{"compound": "rocksalt yttrium(II) oxide", "method": "GGA-PBE", "cell volume per atom [Å3/atom]": 14}
{"compound": "trigonal Al1 Ga1 N3 Sc1", "space_group": "P3m1", "system": "(11-20) face, t_film = 6.1 Å", "method": "PET-OMat-S (machine-learned potential)", "E_surf [J/m²]": 2.0}
{"compound": "monoclinic Bi2 Sb2 Se1 Te5", "space_group": "Cm", "method": "PET-OMAD-S (machine-learned potential)", "cell volume per atom [Å3/atom]": 32}
{"compound": "Mg3P2", "space_group": "Pn-3m", "method": "r²SCAN", "cell parameter a [Å]": 5.982, "measured": "a = 5.92 Å (diffraction)"}